Simulation summary

Compound	Symmetry	Case	Functional	Remark	Result	expt.
orthorhombic Ba2SiO4	Pnma	Sn substituting for Si, 1 in 4	SevenNet-0 (machine-learned potential)	-	substitution energy E_sub 5.32 eV	-
(001) HfTi2N3 surface	Immm	18.5-Å-thick slab	DFT-LDA	doubtful: it includes the strain energy of another functional's geometry	surface energy 3.05 J/m²	-
(010) Ni3Al2Sb2 surface	Cm	5.9-Å-thick slab	PET-OMat-S (machine-learned potential)	-	surface energy 1.10 J/m²	-
(100) RhCuAl4 surface	I422	11.9-Å-thick slab	DFT-LDA	-	workfunction 4.41 eV	-
(110) cubic gallium(III) arsenide surface	-	22.4-Å-thick slab	bond-order (force field)	-	surface energy 1.09 J/m²	surface energy 0.76 J/m² (single crystal, (110) face, double cantilever beam)
ZrMoS3Te	P3m1	neutral S(i), 24-atom supercell	PBE+D3(BJ)	-	largest displacement of a host atom 1.157 Å	-
HfSn3Zr4S16	C2/m	-	PBE+D3(BJ)	-	mean interatomic distance between hafnium and its 6 nearest neighbouring atoms 2.545 Å; mean interatomic distance between tin and its 6 nearest neighbouring atoms 2.582 Å	-
tungsten disulphide (WS2)	-	In(W) in a sheet, 1 out of 12	DFT (r2SCAN)	doubtful: it includes the strain energy of another functional's geometry	substitution energy E_sub 4.91 eV	-
NiFe	Pmmn	(100) surface, 7.5 Å film	DFT (r2SCAN)	doubtful: it includes the strain energy of another functional's geometry	surface energy 2.41 J/m²	-
InGa2Al3N6	P3m1	Si(Ga) (site 1 of 2), x_Si = 25%	DFT (PBEsol)	-	unit-cell edge length a 3.160 Å; c-axis lattice parameter 16.34 Å; doped-site bond distance d_avg, averaged over the 4 nearest neighbours 1.846 Å; volumetric strain based on volume per atom 1.925 %	-
(111) diamond-cubic germanium surface	Fd-3m	19.7 Å film with H-terminated surfaces	DFT (PBE)	-	IP 4.26 eV	-
BaCaRe2H18	P-3m1	-	DFT (r2SCAN)	doubtful: it includes the strain energy of another functional's geometry	formation energy per atom -0.30 eV/atom	-
BaSrRuO4	I4mm	(100) surface, 7.8 Å film	DFT (PBEsol)	-	electronic density of states near the Fermi level (within about 0.2 eV) 0.646 states/eV per atom	-
(110) fluorite-type cobalt disilicide surface	Fm-3m	7.5-Å-thick slab	DFT (PBEsol)	-	workfunction 5.03 eV	CoSi2 (Fm-3m): work function 4.77 eV (photoemission in ultrahigh vacuum)
MoIr	R-3m	neutral H(i), 32-atom supercell	r²SCAN+SOC	-	electronic density of states near the Fermi level (within about 0.4 eV) 0.763 states/eV per atom	-
Zn5S4Se	I-4	-	HSE06@PBE	-	calculated max. energy gap near EF 2.907 eV; calculated energy separation between the highest filled and lowest empty states 2.907 eV	-